Calculated properties

According to r2SCAN+rVV10, BIBO (BiB3O6) has a cohesive energy of 6.19 eV per atom.
At the HSE06 level, skutterudite CoAs3 shows a lattice constant a of 8.169 Å. Experiment gives it a = 8.189 Å (skutterudite, X-ray diffraction).
At the RPBE level, CsCdInTe3 (C2/c) shows an energy of formation of -0.69 eV/atom.
According to HSE06+D3, scheelite-type BaMoO4 has an elastic constant C33 of 89.0 GPa, an elastic constant C44 of 30.6 GPa and an elastic constant C66 of 37.0 GPa.
At the r2SCAN level, Fe3Al2Si4 (Cmcm) shows a net moment of 0.00 μB/atom.
According to optB88-vdW, hexagonal La2O2S has a lattice constant a of 4.056 Å and a lattice constant c of 6.951 Å. Experimentally, it has a = 4.051, c = 6.943 Å (A-type rare earth oxide).
According to SCAN, chalcopyrite CdGeAs2 (I-42d) has an elastic constant C33 of 82.8 GPa, an elastic constant C44 of 42.2 GPa and an elastic constant C66 of 40.2 GPa. In the lab, it shows a C33 of 83.4 GPa (tetragonal, single crystal, 298 K), a C44 of 43.2 GPa (single crystal) and a C66 of 40.8 GPa (tetragonal, single crystal, 298 K).
According to HSEsol, YAu3 (Pmmn) has an energy of formation of -0.73 eV/atom.
At the HSE06 level, cubic Sc2O3 (Ia-3) shows a lattice constant a of 9.820 Å. Measurements on it find a = 9.85 Å (bixbyite).
According to rev-vdW-DF2, wolframite-type MgWO4 (P2/c) has an energy of formation of -2.60 eV/atom. As measured, it has a formation enthalpy of -345.2 kcal/mol, or -2.495 eV/atom (298 K).
At the r2SCANh level, CoSn-type RhPb shows an energy of formation of -0.24 eV/atom. As measured, it has a formation enthalpy of -33 kJ/mol (high-temperature direct synthesis calorimetry).
According to LAK, Rb2CuCl4 (Cmce) has an isotropic shear modulus of 8.21 GPa, an isotropic Young's modulus of 21.7 GPa, an isotropic Poisson's ratio of 0.324, an elastic constant C11 of 47.5 GPa, an elastic constant C12 of 13.9 GPa and an elastic constant C13 of 14.6 GPa.
According to r2SCAN+D3, filled skutterudite EuOs4Sb12 has a volume of 23.8 Å³/atom.
At the revPBE level, EuF2 (Fm-3m) shows a calculated band gap of 0.00 eV.
According to vdW-DF2, rock-salt YbS (Fm-3m) (remark: the same as its TO mode, since it is a metal in this method) has a LO phonon at Γ of 185 cm⁻¹. When it is measured, the zone-centre LO phonon is 276 cm⁻¹ (77 K, IR).
According to rVV10, CoCO3 (R-3c) has an elastic constant C33 of 151 GPa, an elastic constant C44 of 49.4 GPa and an elastic constant C66 of 63.0 GPa.
At the r2SCANh level, CaNb2O6 (Pbcn) shows a calculated band gap of 5.14 eV.
According to HSE06, CuH (P63mc) has a bulk modulus of 103 GPa. Experiment gives CuH (P63mc) a bulk modulus of 72.5 GPa (298 K, DAC XRD compression).
At the rVV10 level, rhombohedral PrAlO3 shows an elastic constant C33 of 390 GPa, an elastic constant C44 of 114 GPa and an elastic constant C66 of 110 GPa.
According to r2SCAN+D4, C16 Zr2Ni (I4/mcm) has an isotropic shear modulus of 18.0 GPa, an isotropic Young's modulus of 51.4 GPa, an isotropic Poisson's ratio of 0.431, an elastic constant C11 of 167 GPa, an elastic constant C12 of 137 GPa and an elastic constant C13 of 89.8 GPa. In experiments on it, the C11 is 154.77 GPa (single crystal, 293 K), the C12 is 128.2 GPa (single crystal, 293 K) and the C13 is 85.7 GPa (single crystal, 293 K). In experiments on Zr2Ni (I4/mcm), the Young's modulus is 76.82 GPa (polycrystal, film, nanoindentation).
According to SCAN, NaSi3BO8 (P-1) has an elastic constant C33 of 118 GPa, an elastic constant C44 of 61.5 GPa and an elastic constant C66 of 40.4 GPa.
At the optB86b-vdW level, KAsSe2 (Cc) shows a lattice constant a of 7.752 Å, a lattice constant b of 10.398 Å, a lattice constant c of 12.709 Å and a cell angle β of 108.79 degrees.
At the B3LYP level, gamma-TiAl (P4/mmm) shows a lattice constant a of 2.827 Å and a lattice constant c of 4.139 Å. In the lab, TiAl (tetragonal P4/mmm) shows a = 2.831, c = 4.067 Å (phase in multiphase Ta-doped Ti-Al alloy, XRD Rietveld refinement).
At the PBE+D3 level, Ba3Er2P4S16 (Pbcn) shows a volume of 24.1 Å³/atom. As measured, it has a volume of 24.56 Å³/atom (293 K, diffraction).